Calculated properties

SevenNet-l3i5 (machine-learned potential) run on orthorhombic NiTiSi, -0.5% biaxial strain in the (010) plane finished: mean atomic volume = 13.2 Å³/atom [measured: unstrained NiTiSi (Pnma): volume = 13.19 Å³/atom (diffraction)]
DFT-PBE run on Sb [P6_3/mmc] finished: mean atomic volume = 30.2 Å³/atom [measured: Sb (R-3m): volume = 30.21 Å³/atom (299 K, diffraction)]
PET-OMAD-S (machine-learned potential) run on simple cubic Sn finished: mean atomic volume = 27.8 Å³/atom [measured: Sn (I41/amd): volume = 27.06 Å³/atom (298 K, diffraction)]
DFT-PBEsol run on NbTiO4 [R-3m] finished: mean atomic volume = 9.7 Å³/atom